Calculated properties

monoclinic SnGeSi4N8 [Pm], +0.5% uniaxial strain along [100] by GFN1-xTB (tight binding) -> V/N 12 Å³ per atom
cubic nickel germanate [Fd-3m], at 7.5 GPa by PBEsol -> V/N 10 Å³ per atom
tetragonal PdCu2Al [P4/mmm] by LDA -> V/N 12 Å³ per atom
trigonal Hf2S3Te [P3m1] by r²SCAN+rVV10 -> V/N 24 Å³ per atom
trigonal Ga8Se5S3 [P3m1], at 1 GPa by r²SCAN+D3(BJ) -> V/N 23 Å³ per atom
triclinic C10H14O4Pt [P-1], at 4 GPa by HSE06+D3 -> V/N 8 Å³ per atom; vs measured: C10H14O4Pt (P-1) at ambient pressure: volume 9.54 Å³/atom (200 K, diffraction)
monoclinic Mn3AsCl2Br [Pm], -1% biaxial strain in the (010) plane by SevenNet-0 (machine-learned potential) -> V/N 28 Å³ per atom
NbRu5NiAl5 [I-4m2] by r²SCAN+rVV10 -> V/N 13 Å³ per atom
KMoOsO6 [P-31m] by r2SCAN -> V/N 15 Å³ per atom
triclinic C16H4Cl4N4 [P-1] by rVV10 -> V/N 12 Å³ per atom; vs measured: volume 12.89 Å³/atom (296 K, diffraction)
S [P3221], +4.5% biaxial strain in the (11-20) plane by MACE-MPA-0+D3(BJ) (machine-learned potential) -> V/N 27 Å³ per atom; vs measured: unstrained S (Fddd): volume 25.32 Å³/atom (diffraction)
Mo3TiS7Te [Pm] by r²SCAN+D3(BJ) -> V/N 19 Å³ per atom
hexagonal KTaO2 [P6_3/mmc] by r2SCAN -> V/N 13 Å³ per atom
orthorhombic Al3B4P5As2 [Imm2] by r2SCAN -> V/N 16 Å³ per atom
hexagonal AuCuFe2O4 [P-6m2], +2.4% biaxial strain in the (0001) plane by SCAN+rVV10 -> V/N 12 Å³ per atom
hexagonal molybdenum diphosphide [P6/mmm] by WC -> V/N 14 Å³ per atom